According to r2SCAN+rVV10, SrLuAuTe3 (Cmcm) has a D_calc of 7.92 g/cm3, an energy above the convex hull of competing phases of 33 meV per atom and a cohesive energy Ec of 4.29 eV/atom.
At the r²SCAN level, SmCoBi (F-43m) shows a mean atomic volume of 23.9 Å3/atom.
At the r²SCAN level, Mn6FeIrGe (Pmn21) shows a maximum local magnetic moment of 3.67 Bohr magnetons, a μ0M of 0.00 T, a magnitude of the spin polarization at the Fermi level of 0.0 % and a FM stabilisation energy against the most favourable competing order of -188 meV per magnetic atom.
At the r²SCAN level, Ba(BF4)2 (barium tetrafluoroborate) (C2/m) shows a mean atomic volume of 12.6 Å3/atom. Experimentally, it has a volume of 12.61 Å³/atom (200 K, diffraction).
At the r2SCAN+U level, TiVF6 (R-3) shows a FM stabilisation energy against the most favourable competing order of 9 meV per magnetic atom.
At the HSE level, Na2SrSbH (P4/mbm) shows a mean atomic volume of 24.3 Å3/atom.
According to r²SCAN, EuMg2SbO6 (R3) has a formation energy from the elements of -2.54 eV/atom.
According to HSE, Th3Pt3Sb4 (I-43d) has a theoretical energy band gap of 1.34 eV.
At the r²SCAN level, BaPt5Si3 (Cmcm) (spin-restricted) shows a D_calc of 12.39 g/cm3, a cohesive energy Ec of 5.82 eV/atom and a density of states at the Fermi level of 0.35 per eV per atom.
According to LDA, rhombohedral sodium hexafluoroarsenate (R-3) (compare: elements) has a V0 (LDA) of 12.29 Å3/atom and an E_form calculated within the LDA of -2.579 eV/atom.
According to GGA-PBE, CeTa3N5 (Cmcm) has a mean atomic volume of 11.8 Å3/atom.
According to r²SCAN, Np3Si4 (Cmmm) has a mean atomic volume of 20.6 Å3/atom.
At the r2SCAN+U level, MgMn(CO3)2 (R-3) shows a D_calc of 3.38 g/cm3 and an energy above the convex hull of competing phases of -1 meV per atom.
At the r²SCAN level, CuZnBS3 (C222) shows a theoretical energy band gap of 1.77 eV.
At the GGA-PBE level, BaMg2FeTe4I (I4/mcm) shows a net spin moment of 0.00 μ_B/atom.
At the r²SCAN level, Yb2Sn (P63/mmc) shows a formation energy from the elements of -0.73 eV/atom.
At the r²SCAN level, CoTcO3 (P1) shows a net spin moment of 0.00 μ_B/atom.
According to r²SCAN, LaFe2Si3 (Cmcm) has a D_calc of 6.04 g/cm3, a cohesive energy Ec of 5.01 eV/atom and a density of states at the Fermi level of 0.547 per eV per atom.
According to r²SCAN, Cs2Rb2Ni3In5 (P-3m1) has a net spin moment of 0.00 μ_B/atom.
According to r²SCAN, Sr2ZnWO6 (strontium zinc tungstate) (C2/m) has an ion-clamped dielectric constant (r²SCAN) of 4.40.
At the r²SCAN level, RbKSi2 (C2/c) (spin-restricted) shows a D_calc of 2.26 g/cm3 and a cohesive energy Ec of 2.86 eV/atom.
According to r²SCAN, CaFeO3 (R-3c) has a mean atomic volume of 10.5 Å3/atom.
According to r²SCAN, hexagonal yttrium oxysulfide has a mean atomic volume of 16.4 Å3/atom.
According to r²SCAN, Nb4N5 (I4/m) has a formation energy from the elements of -1.23 eV/atom.